Sm3Cu2O6 (I4/mmm, tetragonal) | r2SCAN meta-GGA | mass density 7.89 g/cm^3 | decomposition energy (negative if stable) 49 meV per atom | Fermi-level density of states 0.09 per eV per atom
Fe3Cu3Zn2 (P4/mmm), (104) surface | r2SCAN meta-GGA | electron work function 4.71 eV
Ba2PbBi2 (Immm, orthorhombic) | r²SCAN+rVV10 | volume per atom 38.5 Å³/atom
calcite-type GaBO3 (R-3c, rhombohedral) | HSE06 hybrid DFT | calculated VBM–CBM gap 6.24 eV
Cu2S (P43212), temperature: 600, carriers: holes, doping: 19 | r2SCAN meta-GGA | μh (AMSET, 600 K, second-best axis) 9 cm² V⁻¹ s⁻¹ | POP share of the total hole scattering rate at 600 K (pure crystal) 87 % | polar optical phonon scattering rate of holes in the pure crystal at 600 K 74.0 per ps | μp from AMSET at 600 K and 10¹⁹ holes/cm³ 6 cm² V⁻¹ s⁻¹ | electrical conductivity σ computed with AMSET for 10¹⁹ cm⁻³ hole doping at 600 K 10 S/cm | (S²σ)_max for hole doping along the highest-PF axis (AMSET, T = 600 K) 40.8 μW/(cm K²)
ScGe2 (Cmcm, orthorhombic) | r2SCAN meta-GGA | net magnetic moment μ 0.00 μ_B/atom
MnNi2Pt (P4/mmm), (111) surface | r2SCAN meta-GGA | electron work function 4.72 eV
Cs2NaCoPd3Te6 (R-3m) | r2SCAN meta-GGA | G 16 GPa | modulus of elasticity in tension 41 GPa
MgNb2O4 (Pnnm, orthorhombic) | HSE06 hybrid DFT | calculated VBM–CBM gap 2.17 eV
Ca2BeH2F4 (I-42m) | HSE06 with spin-orbit coupling where it matters, averaged at 300 K, over all directions | average hole effective mass (HSE06) 1.93 m_0
Ac2InGe2 (P4/mbm, tetragonal), (301) surface | DFT (PBEsol) | electron work function 3.24 eV
Na7YSeS (P3m1, trigonal) | r2SCAN meta-GGA | bulk modulus 13 GPa
BiIn2S4 (P4/nnc) | r²SCAN+rVV10 | net magnetic moment μ 0.00 μ_B/atom
NaGa3(SeO4)2F6 (R-3m) | a calculation of effective masses (r²SCAN on HSE06's structure, without spin-orbit coupling) | VB1–VB2 splitting at the VBM 0.15 eV
TiNbO2 (R-3m, rhombohedral) | r²SCAN, with independent particles | film k at 193 nm 1.64 | optical constant n of the film at a wavelength of 193 nm 1.63 | thickness for OD 3 at 193 nm 66 nm
Pb3BiNiNb3O13 (P1, triclinic), temperature: 300 | Boltzmann equation in r²SCAN | mean fractional phonon linewidth ⟨Γ/ω⟩ at T = 300 K from r²SCAN 5.1 % | relative coherence contribution to the lattice thermal conductivity at 300 K (r2SCAN) 55 %
ThSi2 (I41/amd, tetragonal), (107) surface | r2SCAN meta-GGA | electron work function 3.72 eV
antiperovskite La3InO (Pm-3m), spin-orbit: if heavy | r2SCAN meta-GGA | logarithmic moment ω_log of the Eliashberg spectral function at the r2SCAN level, after any spin-orbit correction 13.1 meV | electron–phonon coupling constant times mean square phonon energy (r2SCAN, including any spin–orbit correction) 102 meV²
BiMg30O32 (P4/mmm, tetragonal) | r2SCAN meta-GGA (remark: the magnetic order is undecided) | net magnetic moment μ 0.02 μ_B/atom
NbNiTe2 (Pmna, orthorhombic) | r²SCAN+rVV10 | E_f -0.49 eV/atom
U4MoCr (P6/mmm, hexagonal) | DFT-LDA | E_f 0.04 eV/atom
Li5Ag4Sb3 (I-4m2, tetragonal), pair: Ag Li | a learned potential | minimum ΔE_swap for one atom pair (MLIP energies and geometries, no DFT relaxation) 0.03 eV | energy above the parent crystal of the most favorable other chemical ordering, from a machine-learning interatomic potential in cells optimized by it and not by DFT (smallest cells, or any if clearly below the parent) 0.0 meV per atom
calcite-type AlBO3 | BSE on r²SCAN | linear dichroism in B K-edge XAS 29.70 Mb
Yb2FeH6 (Fm-3m, cubic) | r2SCAN meta-GGA | E_f -0.60 eV/atom
ZnSiO3 (R3c, rhombohedral) | r2SCAN meta-GGA | ion-clamped dielectric constant 3.72 | minimum optical phonon frequency at q = 0 104 cm⁻¹ | maximum zone-center phonon frequency with LO-TO splitting 883 cm⁻¹ | average frequency ω_avg of the polar lattice vibrations 135 cm⁻¹
Bi2NiTiO6 (R3, rhombohedral) | r²SCAN+U | net magnetic moment μ 0.00 μ_B/atom
AcAs (Fm-3m, cubic), temperature: 900, bands: hse06, carriers: electrons, doping: 19 | strained cells' levels (r²SCAN, without spin-orbit coupling) | conduction-band deformation potential 4.6 eV
LiCu5AgBe3 (P4mm, tetragonal), spin-orbit: if heavy | r²SCAN with the coupling to phonons | Sommerfeld constant from r2SCAN with any spin-orbit coupling correction included 8.11 mJ/(mol K²)
TlPb2Mg2V3O12 (I41/acd, tetragonal), temperature: 300 | r²SCAN+U | r²SCAN+U Boltzmann transport lattice thermal conductivity κ_lat along [001] at 300 K 0.76 W m⁻¹ K⁻¹
IrPO4 (Imma) | HSE06 hybrid DFT | calculated Eg (direct) 3.36 eV | calculated band gap with SOC 3.35 eV
wurtzite Ge0.5Si0.5 (P63mc, hexagonal), (21-30) surface | r2SCAN meta-GGA | γ_surf 1.26 J m-2
ZnIn2S4 (I-4, tetragonal) | HSE06 hybrid DFT | calculated Eg (direct) 2.67 eV | mass density 4.09 g/cm^3 | decomposition energy (negative if stable) -3 meV per atom [experimental value: ZnIn2S4 ((III)a layered polytype, R3m): density 4.42 g/cm³; ZnIn2S4 (P63mc): band gap 2.46 eV (powder, diffuse reflectance)]